hexagonal Gd2O3 in P-3m1
functional: PBE0
calculated band gap: 6.32 eV
expt.: Gd2O3 (Ia-3): band gap = 5.3 eV (approximate)

In2PSb in No. 160
functional: PBEsol+D3
density of states within about 0.2 eV of the Fermi level: 0.054 states/eV per atom

Rb2HgF4 in No. 139, at 1.5 gigapascals
functional: AM05
volume: 19.6 Å³ per atom

Mg2OsH6 in No. 225, (111) biaxial strain, ε = +1.5%
functional: GGA-PBEsol
volume: 8.2 Å³ per atom

Li6NBr3 in No. 87
functional: GGA-PBE
volume: 18.0 Å³ per atom
expt.: Li6NBr3 (Fm-3m): volume = 17.59 Å³/atom (diffraction)

silica (SiO2) in No. 46, (001) biaxial strain, ε = +0.8%
functional: GLLB-SC
remark: doubtful
hole mass (harmonic mean over directions): 4.776 m_e

GaAlAs2 in No. 156, 17% unlike-species pairs, P3m1 ordering
functional: GGA-PBE
energy relative to the P3m1 order with 33% unlike pairs: -0.825 meV/atom

Hg2Cd in I4/mmm
functional: MACE-MPA-0 (machine-learned potential)
remark: doubtful: it relaxed to a cell whose proportions differ from the given one's by over 8%
volume: 25.6 Å³ per atom

In5NSb4 in No. 160
functional: GGA-PBE
volume: 32.3 Å³ per atom

Ti in Im-3m
functional: DFT-LDA
density of states within about 0.2 eV of the Fermi level: 2.026 states/eV per atom
mean Fermi velocity: 3.293 10⁵ m/s

YScInN3 in No. 44
functional: r²SCAN
volume: 13.0 Å³ per atom

Al2AsP in No. 115, -1.5% strain applied along the [110] axis
functional: MACE-MPA-0 (machine-learned potential)
energy relative to the unstrained cell: 1.050 meV/atom
uniaxial stress, positive in tension: -0.997 GPa

CdHgSSe in No. 160, (0001) biaxial strain, ε = -3%
functional: SCAN
volume: 26.3 Å³ per atom

TiMoSi2 in No. 26
functional: r²SCAN
calculated band gap: 0.00 eV

TaNb3P4 in Pm
functional: MACE-MPA-0 (machine-learned potential)
energy of formation: -0.45 eV per atom

RbBiO2 in R-3m
functional: GGA-PBE
hole mass (harmonic mean over directions): 1.914 m_e

In2SbAl2As5 in R3m
functional: PET-MAD-S 1.6 (machine-learned potential)
volume: 27.1 Å³ per atom

scandium aluminate (ScAlO3) in No. 161
functional: PET-OMat-S (machine-learned potential)
bulk modulus: 178 GPa
expt.: ScAlO3 (Pnma): bulk modulus = 218 GPa (isothermal equation of state from diffraction to 5.2 GPa)

W3FeB8 in No. 156
functional: SevenNet-l3i5 (machine-learned potential)
volume: 9.0 Å³ per atom

Mg2Zn3O5 in Cm, +1% uniaxial strain along [100]
functional: DFT-LDA
mean electron mass: 0.25 electron masses

BaCaTi2O6 in Fm-3m
functional: MACE-MPA-0 (machine-learned potential)
volume: 12.5 Å³ per atom

Sr2CuO2I2, 2D sheet, -1% in-plane biaxial strain
functional: GGA-PBEsol
remark: doubtful
density of states within about 0.2 eV of the Fermi level: 0.184 states/eV per atom

wurtzite beryllium selenide, (0001) biaxial strain, ε = -1.5%
functional: MACE-MPA-0 (machine-learned potential)
energy relative to the unstrained cell: 4.672 meV/atom
mean in-plane stress, positive in tension: -2.833 GPa

LiH2OCl in No. 63, (100) biaxial strain, ε = +1.5%
functional: GGA-PBE
lowest optical phonon at the zone centre (negative if imaginary): 85.36 cm⁻¹

In3AlP4 in No. 38, -1% strain applied along the [010] axis
functional: GGA-PBE
hole mass (harmonic mean over directions): 0.190 m_e
energy relative to the unstrained cell: 0.736 meV/atom
uniaxial stress, positive in tension: -0.936 GPa

GaBP2 in No. 156
functional: SevenNet-0 (machine-learned potential)
remark: without LO-TO splitting
top optical phonon: 600 cm⁻¹

Hf2Ti3N5 in No. 166, +1% strain applied along the [0001] axis
functional: GGA-PBEsol
density of states within about 0.2 eV of the Fermi level: 0.384 states/eV per atom
energy relative to the unstrained cell: 1.149 meV/atom
uniaxial stress, positive in tension: 3.847 GPa

ZnHgBr4, 2D sheet, +1.2% in-plane biaxial strain
functional: PBE+D4
remark: doubtful
mean electron mass: 0.47 electron masses

RuCuAl4 in No. 129, (001) biaxial strain, ε = +1%
functional: GGA-PBEsol
density of states within about 0.4 eV of the Fermi level: 0.421 states/eV per atom

Y3Al2 in P42/mnm, +1.2% uniaxial strain along [001]
functional: DFT-LDA
density of states within about 0.4 eV of the Fermi level: 1.162 states/eV per atom
energy relative to the unstrained cell: 0.810 meV/atom
uniaxial stress, positive in tension: 0.936 GPa

Sr2BiTaO6 in No. 25
functional: GGA-PBE
calculated smallest direct gap: 2.090 eV

A15 V3Ga in Pm-3n, -1% biaxial strain in the (001) plane
functional: GGA-PBE
density of states within about 0.2 eV of the Fermi level: 1.832 states/eV per atom
largest spin moment on one atom: 0.000 μB
energy relative to the unstrained cell: 1.835 meV/atom
mean in-plane stress, positive in tension: -1.967 GPa